r2SCAN+SOC run on Ta6NbC7 in Immm, +2% biaxial strain in the (010) plane finished: calculated band gap = 0.00 eV
optB88-vdW run on spinel Sn3N4 in Fd-3m finished: calculated band gap = 0.47 eV [expt.: band gap = 1.55 eV (γ, spinel)]
PBEsol+D3(BJ) run on SnI4 in P2/c (remark: doubtful: the gap is so narrow that the bands may be crossed or inverted) finished: calculated band gap = 0.06 eV [expt.: SnI4 (Pa-3): optical gap = 2.6 eV (film, UV-vis absorption)]
RPBE run on GeSi4C5 in P3m1, at the lattice parameters of SnSi4C5 finished: calculated band gap = 1.47 eV